{"compound": "ordered Hf0.5Ti0.5B", "space_group": "P21/m", "system": "+1% biaxial strain in the (001) plane, other dimensions held", "method": "SCAN", "theoretical band gap [eV]": 0.00}
{"compound": "LaAgOS", "space_group": "P3m1", "system": "at 1.5 GPa", "observed": "LaAgOS (P4/nmm) at ambient pressure: volume 18.74 Å³/atom (diffraction)", "method": "DFT (PBEsol)", "volume [Å³/atom]": 21.0}
{"compound": "HfRuN2", "space_group": "P-3m1", "method": "PET-OMat-S (machine-learned potential)", "remark": "without LO-TO splitting", "highest zone-center phonon [cm-1]": 427}
{"compound": "Sc2GeSb2Se7", "space_group": "P-3m1", "system": "-1.5% biaxial strain in the (0001) plane", "method": "DFT (LDA)", "remark": "doubtful", "hole mass (harmonic mean over directions) [m_e]": 0.668}
{"compound": "monoclinic Ga2O3", "system": "+2.4% biaxial strain in the (001) plane, other dimensions held", "method": "GFN1-xTB (tight binding)", "energy relative to the unstrained cell [meV/atom]": 11.10, "mean in-plane stress, positive in tension [GPa]": 6.270}
{"compound": "TaNbN", "space_group": "P4/nmm", "system": "+2% biaxial strain in the (110) plane", "method": "DFT (PBE)", "density of states within about 0.2 eV of the Fermi level [states/eV per atom]": 0.615}
{"compound": "CdZn5S3Se3", "space_group": "Cm", "system": "-1% biaxial strain in the (001) plane", "method": "DFT (PBEsol)", "electron effective mass [m_e]": 0.13}
{"compound": "KInSe2", "space_group": "I-42d", "system": "-2% biaxial strain in the (001) plane", "observed": "unstrained KInSe2 (C2/c): volume 31.17 Å³/atom (diffraction)", "method": "DFT (PBE)", "volume [Å³/atom]": 34.7}
{"compound": "ZrN", "space_group": "P63/mmc", "system": "started as P63/mmc", "observed": "ZrN (Fm-3m): volume 11.99 Å³/atom (diffraction)", "method": "PET-OMAD-S (machine-learned potential)", "volume [Å³/atom]": 11.7}
{"compound": "RuCo11", "space_group": "Pmm2", "method": "MACE-MPA-0 (machine-learned potential)", "bulk modulus [GPa]": 204}
{"compound": "Fe8Co7Ni", "space_group": "P4/mmm", "system": "at 6 GPa", "method": "MACE-MPA-0 (machine-learned potential)", "volume [Å³/atom]": 11.4}
{"compound": "In2GaAsSb2", "space_group": "Imm2", "system": "+3.6% biaxial strain in the (010) plane", "method": "hybrid DFT (HSE06)", "theoretical band gap [eV]": 0.00}
{"compound": "ordered Cd0.25Zn0.75S", "space_group": "Pm", "method": "DFT (PBEsol)", "volume [Å³/atom]": 20.5}
{"compound": "Ru8CuAl7", "space_group": "I4/mmm", "system": "+0.5% biaxial strain in the (001) plane", "method": "PET-OMat-S (machine-learned potential)", "volume [Å³/atom]": 13.5}
{"compound": "wurtzite GaP", "observed": "GaP (P63mc): band gap 2.19 eV (nanostructure, film, 10 K, photoluminescence excitation)", "method": "B3LYP", "theoretical band gap [eV]": 2.45}
{"compound": "MoReS2Se2", "space_group": "P-6m2", "system": "+1.5% biaxial strain in the (0001) plane, other dimensions held", "method": "r2SCAN+rVV10", "density of states within about 0.2 eV of the Fermi level [states/eV per atom]": 0.591}
{"compound": "ordered SbTe0.5Se0.5", "space_group": "R-3m", "method": "DFT (PBEsol)", "density [g/cm³]": 6.849, "mean distance to the nearest neighbour [Å]": 2.995, "lattice constant a [Å]": 4.527, "lattice constant c [Å]": 18.45, "mean distance from the Sb site to its 6 nearest neighbours [Å]": 3.035}
{"compound": "ordered Hf0.5Ti0.5O2", "space_group": "I41/a", "method": "DFT (PBEsol)", "volume [Å³/atom]": 10.4}
{"compound": "In3Ga3Al2As8", "space_group": "P3m1", "system": "-2.4% biaxial strain in the (0001) plane", "method": "optB88-vdW", "theoretical band gap [eV]": 0.00}
{"compound": "Cr3In2", "space_group": "R-3m", "method": "DFT (PBEsol)", "remark": "doubtful: it includes the strain energy of another functional's geometry", "formation energy [eV/atom]": 0.33}
{"compound": "Zr2VRu3Si3", "space_group": "Amm2", "system": "-3% uniaxial strain along [100]", "method": "PET-OMat-S (machine-learned potential)", "volume [Å³/atom]": 15.1}
{"compound": "cubic RbCdCl3", "space_group": "Pm-3m", "system": "on the lattice of CsCdCl3", "method": "GW (G0W0@PBE)", "theoretical smallest direct gap [eV]": 4.197}
{"compound": "Nd2Ni9B6", "space_group": "P6/mmm", "method": "DFT (PBE)", "lattice constant a [Å]": 5.252, "lattice constant c [Å]": 8.312}
{"compound": "CsCl-type HfCo", "system": "at 4 GPa", "method": "DFT (PBE)", "remark": "not the ground state", "density of states within about 0.2 eV of the Fermi level [states/eV per atom]": 0.917, "mean Fermi velocity [10⁵ m/s]": 3.737, "spin polarisation near the Fermi level [%]": -5.10}
{"compound": "ordered Al0.25Ga0.75As", "space_group": "P-43m", "system": "on the lattice of AlIn3As4", "method": "DFT (PBEsol)", "remark": "doubtful; without LO-TO splitting", "highest zone-center phonon [cm-1]": 278}
{"compound": "rock-salt KCl", "space_group": "Fm-3m", "observed": "electron mass 0.922 m_e (polaron mass, cyclotron resonance)", "method": "WC", "electron effective mass [m_e]": 0.44}
{"compound": "FePdCo2", "space_group": "I4/mmm", "system": "+2.4% biaxial strain in the (001) plane", "method": "DFT (LDA)", "magnetic moment [μB/atom]": 1.58}
{"compound": "La7Ni3", "space_group": "P63mc", "method": "optB88-vdW", "density of states within about 0.4 eV of the Fermi level [states/eV per atom]": 1.085}
{"compound": "Al3NPAs", "space_group": "P3m1", "system": "-1% biaxial strain in the (0001) plane", "method": "MACE-MPA-0 (machine-learned potential)", "lowest optical phonon at the zone centre (negative if imaginary) [cm⁻¹]": 82.38}
{"compound": "Mg2Ge", "space_group": "Fm-3m", "system": "on the lattice of Mg2Sn", "observed": "unstrained Mg2Ge (Fm-3m): shear modulus 46.8 GPa (Voigt average from measured stiffnesses), C11 117.9 GPa (sound velocities), C12 23 GPa (sound velocities), C44 47 GPa (single crystal, 298 K, adiabatic)", "method": "DFT (r2SCAN)", "shear modulus (Hill average) [GPa]": 30.89, "Young's modulus (Hill average) [GPa]": 65.32, "elastic constant C11 [GPa]": 77.15, "elastic constant C12 [GPa]": -1.68, "elastic constant C44 [GPa]": 26.22}
{"compound": "TlScF4", "space_group": "P4/mmm", "method": "DFT (PBEsol)", "volume [Å³/atom]": 17.6}
{"compound": "Ir2B3", "space_group": "C2/m", "method": "MS2", "density of states within about 0.2 eV of the Fermi level [states/eV per atom]": 0.304}